zinc-blende SiSn was studied in DFT-LDA, where its cell volume per atom equals 26.3 Å3/atom.
As measured, TaFe2 (P63/mmc) has a band gap of 0 eV (metallic, no gap). TaFe2 [Fd-3m] was studied in optB88-vdW, where its calculated band gap equals 0.00 eV.
VTaS4 [Pnc2] was studied in PBEsol+DMFT, where its largest long-lived d-shell local moment in the paramagnetic state equals 1.265 μB, its max. instantaneous d moment equals 2.110 μB and its quasiparticle mass enhancement factor m*/mb equals 2.412.
Co2AgAl [P4/mmm] was studied in DFT-LDA, where its calculated band gap equals 0.00 eV.
Within HSE06 hybrid DFT, Sr2Ca2AsBiO [I4mm] (+3% biaxial strain in the (110) plane) is found to have a calculated band gap of 1.62 eV.
In2AsP [P4/mmm] (+0.75% shear strain between [001] and [110]) was studied in r2SCAN meta-GGA, where its mean nearest-neighbour distance equals 2.792 Å, its minimum distance from P to its nearest neighbors equals 2.792 Å and its distance from phosphorus to the furthest atom in its first coordination sphere equals 2.811 Å.
Within HSE06 hybrid DFT, WRh2Al [P4/mmm] is found to have a lowest zone-center optical phonon frequency (negative if imaginary) of 139.7 1/cm.
Within MACE-MPA-0 (machine-learned potential), VCo4Al3 [P4/mmm] (remark: without LO-TO splitting) is found to have an ω_max(Γ) of 368 1/cm.
C14H4S12 [P-1] was studied in r2SCAN+D3(BJ) (remark: doubtful), where its effective mass of electrons equals 2.43 m0.
Within rSCAN, MnCu2Ga [F-43m] (remark: doubtful: it includes the strain energy of another functional's geometry) is found to have an energy per atom referenced to the Fm-3m structure of 34.15 meV atom⁻¹.
Within MS-B86bl, Pb2SnCdTe4 [R3m] (R3m order with 10% unlike pairs) (remark: doubtful: it includes the strain energy of another functional's geometry) is found to have a ΔE relative to the R-3m configuration of 0.172 meV atom⁻¹.
C8H5ClN4 [P-1] (at 4.5 GPa) was studied in rVV10 (remark: without LO-TO splitting), where its ω_max(Γ) equals 3182 1/cm.
C7H3ClN2O2 [P-1] was studied in HSE06+D3(BJ), where its calculated band gap equals 3.80 eV.
Within DFT (PBEsol), NbRu2Fe [P4/mmm] is found to have a volumetric magnetocrystalline anisotropy Kmc (positive for easy axis, negative for easy plane) of -0.764 MJ/m³, a M_orb for the most magnetic atomic species of 0.067 μB, a ν (Hill average) of 0.328, an isotropic aggregate VP of 6.002 km s⁻¹, an isotropic aggregate VS of 3.037 km s⁻¹ and a Debye temperature ΘD from the average sound velocity of 419.0 K.
Within HSE06+D3, HgO [P3221] (+1% uniaxial strain along [11-20]) is found to have a mean ε_trans of -0.233 %.
Within rMS-RPBEl, Rh4Fe [R-3m] is found to have a net spin moment of 0.60 μB per atom.